[r²SCAN+D3(BJ)] Ta3Bi4LiO14 (space group #15): static dielectric constant = 66.6 [experimental value: static permittivity 65.1 (polycrystal, 97.6% dense, microwave TE01δ dielectric resonator)]
[DFT (PBEsol)] rocksaline MoMgN2, biaxially strained by +3% in the (0001) plane, cell otherwise fixed: static dielectric constant = 17.2
[DFT-LDA] 2H-aluminum monophosphide, (0001)-plane biaxial strain: -2.25%: static dielectric constant = 10.5 [experimental value: unstrained AlP (F-43m): static permittivity 9.8 (compilation)]
[DFT (PBEsol)] BaSrAgSb (space group F-43m) (remark: doubtful): static dielectric constant = 58.3
[DFT (PBEsol)] ZnSrOTe (space group #186): static dielectric constant = 11.8
[DFT (PBEsol)] Li5PSe (space group P4/mmm): static dielectric constant = 15.7
[DFT (PBEsol)] NaLi2AcP2 (space group P-3m1) (remark: doubtful): static dielectric constant = 24.9
[DFT (PBEsol)] ordered MgS0.5Se0.25Te0.25 (space group #156), (0001)-plane biaxial strain: -1% (remark: doubtful): static dielectric constant = 7.5
[DFT (PBEsol)] TlHBr2 (space group I4/mcm): static dielectric constant = 19.6
[DFT (PBEsol)] BiSr2I (space group #166) (remark: doubtful): static dielectric constant = 13.9
[DFT (r2SCAN)] H-type lanthanum pyrosilicate, +1.6% [010] uniaxial strain: static dielectric constant = 14.4
[DFT (PBEsol)] Pb2SrTe3 (space group #71): static dielectric constant = 61.9
[DFT (PBEsol)] B4P3As (space group I-42m), -2% uniaxial strain along [001] (remark: doubtful): static dielectric constant = 9.7
[DFT (PBEsol)] silicon(IV) oxide (space group #230), (111)-plane biaxial strain: +1.5%: static dielectric constant = 3.6 [experimental value: unstrained SiO2 (amorphous): static permittivity 3.9 (298 K)]
[DFT (PBEsol)] GeSiO4 (space group P-421m), +1.6% biaxial strain in the (100) plane: static dielectric constant = 12.9
[GAM] rock-salt thallous chloride, (110)-plane biaxial strain: -2%: static dielectric constant = 18.4 [experimental value: unstrained TlCl (CsCl type, Pm-3m): static permittivity 31.9 (infrared reflectivity oscillator fit)]
[r²SCAN+D3(BJ)] K2UO4 (space group I4/mmm): static dielectric constant = 11.5
[DFT (PBEsol)] TiPbBa2O6 (space group #225): static dielectric constant = 47.7
[DFT (PBEsol)] 4H-germanium carbide, -1.5% [0001] uniaxial strain: static dielectric constant = 10.9
[DFT (PBEsol)] PtGeO (space group #29): static dielectric constant = 23.9
[DFT (PBEsol)] WLi6O6 (space group #148): static dielectric constant = 15.6
[DFT (PBEsol)] ScAsO3 (space group R3m): static dielectric constant = 9.9
[DFT (PBEsol)] KAuTeSe2 (space group C2/c) (remark: doubtful): static dielectric constant = 17.5
[DFT (PBEsol)] RhHfLiGe (space group #216): static dielectric constant = 26.8
[DFT (PBEsol)] HfBa2O4 (space group #139), biaxially strained by +1% in the (110) plane, cell otherwise fixed: static dielectric constant = 36.4
[DFT (r2SCAN)] ordered Hg0.25Zn0.75S (space group #156), (0001)-plane biaxial strain: -2% (remark: doubtful): static dielectric constant = 10.7
[DFT (PBEsol)] ordered Sc0.25In0.25Al0.5N (space group #156), -1% [0001] uniaxial strain: static dielectric constant = 11.0
[DFT (PBEsol)] cubic perovskite barium metasilicate (space group #221): static dielectric constant = 72.4 [experimental value: BaSiO3 (P212121): static permittivity 11.1 (polycrystal, 92.4% dense, Hakki-Coleman resonator)]
[DFT (PBEsol)] Al2GaScO6 (space group #164): static dielectric constant = 14.7
[DFT (PBEsol)] ordered Sr5N2Se0.5S1.5 (space group #1) (remark: doubtful): static dielectric constant = 18.0
[DFT (PBEsol)] hafnium oxysulfide (space group #198), -1.5% [001] uniaxial strain: static dielectric constant = 16.1
[DFT (PBEsol)] matlockite-type BaFBr (space group #129): static dielectric constant = 9.0